Calculated properties

We ran DFT-PBEsol on NiCo4Fe5 [No. 123] and found that its magnetic moment per atom is 2.12 μB/atom. In experiments on NiCo4Fe5 (alloy, Im-3m), the saturation moment per atom is 2.126 μB (300 K, VSM saturation at room temperature). We ran rVV10 on SnMn3 [No. 225] (uniaxial ε_[001] = -4.5%, ε⊥ = 0) (remark: not the ground state; doubtful) and found that its magnetic moment per atom is 0.25 μB/atom. We ran DFT (LDA) on NpS [Fm-3m] (+2.4% biaxial strain in the (001) plane, other dimensions held) and found that its magnetic moment per atom is 1.90 μB/atom. We ran PBEsol+U on Mg3CuO4 [No. 166] and found that its magnetic moment per atom is 0.12 μB/atom.